Computed values

[rVV10] BiCuOSe [No. 129]: V/N = 18.2 Å^3/atom
[vdW-DF3-opt2] Bi2I4O13 [No. 19]: V/N = 15.5 Å^3/atom; vs experimental value: volume 15.62 Å³/atom (163 K, diffraction)
[revPBE+D3] Cs2HfF6 [P-3m1]: V/N = 21.3 Å^3/atom; vs experimental value: volume 19.65 Å³/atom (diffraction)
[r²SCAN+rVV10] Ca2AlTaO6 [P21/c]: V/N = 11.0 Å^3/atom
[MS2] CsSnI3 [Pnma] (remark: it relaxed far from the starting structure): V/N = 47.5 Å^3/atom; vs experimental value: volume 43.59 Å³/atom (300 K, diffraction)
[optB88-vdW] CoS2 [Pa-3]: V/N = 14.1 Å^3/atom; vs experimental value: volume 14.16 Å³/atom (295 K, diffraction)
[DFT (PBE)] Cs2ZnGe3Se8 [No. 19]: V/N = 34.1 Å^3/atom; vs experimental value: volume 30.14 Å³/atom (293 K, diffraction)
[optB86b-vdW] MoF5 [No. 12]: V/N = 14.3 Å^3/atom; vs experimental value: volume 14.65 Å³/atom (diffraction)
[AM05] Cd2SnO4 [Pbam]: V/N = 12.7 Å^3/atom; vs experimental value: volume 12.51 Å³/atom (diffraction)
[r2SCAN meta-GGA] LaAl [No. 63]: V/N = 26.6 Å^3/atom
[vdW-DF-cx] BaZnF4 [No. 36]: V/N = 14.8 Å^3/atom; vs experimental value: volume 14.81 Å³/atom (100 K, diffraction)
[DFT (PBEsol)] RbFeMo2O8 [No. 164]: V/N = 17.4 Å^3/atom
[LAK] Na3Sn2ClF6 [No. 167]: V/N = 16.9 Å^3/atom
[revTPSS] CaMgSi [No. 62]: V/N = 22.7 Å^3/atom; vs experimental value: volume 22.93 Å³/atom (296 K, diffraction)
[r2SCAN meta-GGA] K2ZnSn2Se6 [No. 130]: V/N = 30.8 Å^3/atom; vs experimental value: volume 29.55 Å³/atom (293 K, diffraction)
[r²SCANh] CaPtO3 [No. 63]: V/N = 11.3 Å^3/atom; vs experimental value: volume 11.40 Å³/atom (diffraction)